* Cs₂CrO₄ in P2₁/m, No. 11: DFT-r2SCAN mass of O₂ liberated in step 1 per unit mass of starting material 3.5 %
* KMn₄AsSe₃ in Amm2, No. 38: r2SCAN+rVV10 calculated VBM–CBM gap 1.28 eV
* baddeleyite-type HfO₂, pH: 7: a Pourbaix diagram (r2SCAN, with tabulated energies of ions and oxides) ΔG_pbx (pH 7, 1.23 V) 0.00 eV atom⁻¹, fraction of non-O, non-H atoms dissolved or released as gas at pH 7 and 1.23 V 0.0 %, V(O-containing solid products)/V(parent) at pH 7, E = 1.23 V 0.0
* BaTi2OTe2 in P4/mmm: DFT-r2SCAN ΔHf -1.75 eV atom⁻¹
* Ba₃Zn₂F₁₀ in I4/mmm, No. 139, NM calculation: DFT-r2SCAN calculated VBM–CBM gap 4.92 eV
* K₂LiVS₄ in Fddd, No. 70: DFT-PBE density 2.04 g/cc, formation energy ΔEcp relative to the most competing phases -18 meV per atom, cohesion energy 3.82 eV atom⁻¹
* calcite-type VBO₃ in R-3c, No. 167: DFT-HSE06 ΔHf -2.68 eV atom⁻¹
* LiZnIn₃P₄ in P-4m2, No. 115: DFT-r2SCAN ΔHf -0.44 eV atom⁻¹
* KTlPbO₂ in C2/m, No. 12: r2SCAN+rVV10 G-modulus 19.5 GPa, Young's modulus (Y) 49.7 GPa
* HfCuSn in P63/mmc: DFT-r2SCAN ΔHf -0.28 eV atom⁻¹
* ZnNiCo₃O₈ in R3m, No. 160: r2SCAN+U formation energy ΔEcp relative to the most competing phases 87 meV per atom
* TlAsO₂ in C2/c, No. 15: HSE06+D3 ΔHf -0.97 eV atom⁻¹
* Pd₂HgTe in Fm-3m, No. 225: r2SCAN+rVV10 bulk elastic modulus 118 GPa
* Os₂ReO₆ in P4₂/mnm, No. 136: DFT-r2SCAN density 11.27 g/cc, formation energy ΔEcp relative to the most competing phases 116 meV per atom, cohesion energy 5.73 eV atom⁻¹, total density of states (TDOS) at EF 0.24 per eV per atom
* K₄HfSe₄ in P-43m, No. 215: DFT-HSE06 calculated direct band gap 3.04 eV, density 3.22 g/cc, formation energy ΔEcp relative to the most competing phases 123 meV per atom
* Ba₂FeAlO₆ in P6₃mc, No. 186: r2SCAN+U density 5.99 g/cc, formation energy ΔEcp relative to the most competing phases 61 meV per atom